First-principles data

InLaSiSn (Pmmm, #47), on the lattice of LaInGaSn by SCAN+rVV10 → electronic DOS in a window of about ±0.2 eV centered on the Fermi energy 0.482 states/eV per atom
NbVFe (Imma), -1.2% biaxial strain in the (010) plane by hybrid DFT (HSE06) → electronic DOS in a window of about ±0.2 eV centered on the Fermi energy 0.463 states/eV per atom, strain energy 5.877 meV per atom, average in-plane stress (tensile positive) -5.872 GPa
S5TeZr3 (P3m1, #156), -1.5% uniaxial strain along [11-20] by BEEF-vdW → electronic DOS in a window of about ±0.2 eV centered on the Fermi energy 0.237 states/eV per atom, strain energy 1.901 meV per atom, σ_uniaxial (tensile > 0) -1.398 GPa
Al2Mn (P4/mmm, #123), on the lattice of MnGa2 by rSCAN → electronic DOS in a window of about ±0.2 eV centered on the Fermi energy 0.414 states/eV per atom, average Fermi velocity 5.279 10⁵ m/s, spin polarization near EF -21.74 %, maximum local spin moment 2.168 μB
AlO4W (Cmmm, #65), +3.6% biaxial strain in the (010) plane by rSCAN → electronic DOS in a window of about ±0.2 eV centered on the Fermi energy 0.168 states/eV per atom, strain energy 44.13 meV per atom, average in-plane stress (tensile positive) 18.71 GPa
Cd2RuSc2 (I4/mmm, #139) by rev-vdW-DF2 → electronic DOS in a window of about ±0.2 eV centered on the Fermi energy 0.448 states/eV per atom
rhombohedral FeLaO3 by DFT (LDA) → electronic DOS in a window of about ±0.2 eV centered on the Fermi energy 0.703 states/eV per atom, spin polarization near EF -61.81 %, maximum local spin moment 2.771 μB; vs measured: FeLaO3 (Pnma): ordered moment = 4.65 μB (for Fe, 43 K, neutron powder diffraction)
GaNbNi4 (C2/m, #12) by DFT (PBEsol) → electronic DOS in a window of about ±0.2 eV centered on the Fermi energy 0.655 states/eV per atom, Voigt–Reuss–Hill shear modulus 67.36 GPa, polycrystalline Young's modulus (Hill) 182.2 GPa, νH 0.352, polycrystalline P-wave velocity 5.682 km s⁻¹, transverse elastic wave velocity in the polycrystal 2.716 km s⁻¹
ordered Rb0.5Na0.5GaSi (P4mm, #99), on the lattice of RbNaAl2Si2 by BEEF-vdW (remark: doubtful) → electronic DOS in a window of about ±0.2 eV centered on the Fermi energy 0.144 states/eV per atom
Au2PdZn (I-4m2, #119) by DFT (r2SCAN) → electronic DOS in a window of about ±0.2 eV centered on the Fermi energy 0.236 states/eV per atom, average Fermi velocity 11.43 10⁵ m/s, directionally averaged bare plasma frequency 7.222 eV, ωp (basal plane) 6.272 eV, Drude plasma frequency for light polarized along c 8.821 eV, orientation-averaged ρλ product 10.96 10⁻¹⁶ Ω m²
CN3Nb4 (P2/m, #10) by DFT (LDA) → electronic DOS in a window of about ±0.2 eV centered on the Fermi energy 0.342 states/eV per atom
CaGa3 (Pm-3m) by DFT (LDA) → electronic DOS in a window of about ±0.2 eV centered on the Fermi energy 0.407 states/eV per atom, average Fermi velocity 9.659 10⁵ m/s, Voigt–Reuss–Hill shear modulus 41.33 GPa, polycrystalline Young's modulus (Hill) 99.42 GPa, C11 103.0 GPa, C12 32.08 GPa
MgYCo4 (F-43m) by DFT (PBEsol) → electronic DOS in a window of about ±0.2 eV centered on the Fermi energy 1.269 states/eV per atom, spin polarization near EF -71.86 %, maximum local spin moment 1.301 μB; vs measured: ordered moment = 1 μB (for Co, spontaneous magnetization per Co atom)
PdSiV (P63/mmc, #194) by TM → electronic DOS in a window of about ±0.2 eV centered on the Fermi energy 0.969 states/eV per atom, spin polarization near EF 30.04 %, maximum local spin moment 0.407 μB
Pt (R-3m, #166) by rSCAN → electronic DOS in a window of about ±0.2 eV centered on the Fermi energy 1.724 states/eV per atom, average Fermi velocity 3.743 10⁵ m/s
CrMn2Ni (P4/mmm, #123), -0.75% uniaxial strain along [100] by optPBE-vdW (remark: doubtful) → electronic DOS in a window of about ±0.2 eV centered on the Fermi energy 0.910 states/eV per atom, average Fermi velocity 2.126 10⁵ m/s, spin polarization near EF -48.09 %, maximum local spin moment 2.696 μB, strain energy 0.256 meV per atom, σ_uniaxial (tensile > 0) -0.741 GPa
Ti4InSnC2 (P-6m2), on the lattice of Ti4InAlC2 by DFT (LDA) → electronic DOS in a window of about ±0.2 eV centered on the Fermi energy 0.383 states/eV per atom
InSrZn2 (F-43m, #216), on the lattice of SrMg2In by HISS → electronic DOS in a window of about ±0.2 eV centered on the Fermi energy 0.443 states/eV per atom
CMgScSnTi (Pmmm, #47), +2.25% uniaxial strain along [010] by DFT (r2SCAN) → electronic DOS in a window of about ±0.2 eV centered on the Fermi energy 0.563 states/eV per atom, strain energy 4.617 meV per atom, σ_uniaxial (tensile > 0) 3.744 GPa
Ga2Pd3 (I4/mmm, #139) by DFT (r2SCAN) → electronic DOS in a window of about ±0.2 eV centered on the Fermi energy 0.311 states/eV per atom
PtAuSn4 (P4/mmm) by DFT (PBEsol) → electronic DOS in a window of about ±0.2 eV centered on the Fermi energy 0.448 states/eV per atom, Voigt–Reuss–Hill shear modulus 12.68 GPa, polycrystalline Young's modulus (Hill) 36.36 GPa, C11 108.5 GPa, C12 91.08 GPa, C13 73.37 GPa
Mo2RuW3 (P4/mmm, #123) by DFT (r2SCAN) → electronic DOS in a window of about ±0.2 eV centered on the Fermi energy 0.870 states/eV per atom, directionally averaged bare plasma frequency 4.641 eV, ωp (basal plane) 4.905 eV, Drude plasma frequency for light polarized along c 4.060 eV, orientation-averaged ρλ product 9.694 10⁻¹⁶ Ω m², in-plane ρλ product 8.415 10⁻¹⁶ Ω m²
Ag3Sn (P63/mmc, #194) by HSEsol → electronic DOS in a window of about ±0.2 eV centered on the Fermi energy 0.221 states/eV per atom
AgAl3Ti2 (Cmmm, #65), +1.5% biaxial strain in the (010) plane by DFT (PBEsol) → electronic DOS in a window of about ±0.2 eV centered on the Fermi energy 0.514 states/eV per atom, strain energy 4.502 meV per atom, average in-plane stress (tensile positive) 2.921 GPa